Calculated properties

At the LAK level, orthorhombic perovskite AlScO₃ shows a rigidity modulus μ of the isotropic aggregate of 132 GPa, a Young's modulus (isotropic average) of 332 GPa, an effective isotropic Poisson ratio of 0.256, an elastic tensor component C11 of 459 GPa, an elastic tensor component C12 of 157 GPa and an elastic tensor component C13 of 135 GPa. When AlScO3 (Pnma) is measured, the shear modulus is 140 GPa (perovskite, isotropic aggregate).

At the HSEsol level, cubic Sc₂O₃ shows a rigidity modulus μ of the isotropic aggregate of 91.7 GPa, a Young's modulus (isotropic average) of 237 GPa, an effective isotropic Poisson ratio of 0.295, an elastic tensor component C11 of 303 GPa, an elastic tensor component C12 of 138 GPa and an elastic tensor component C13 of 138 GPa. When it is measured, the shear modulus is 90.5 GPa (on a polycrystal), the Young's modulus is 221 GPa and the Poisson's ratio is 0.288 (polycrystal, 99.8% dense, ultrasonic pulse-echo).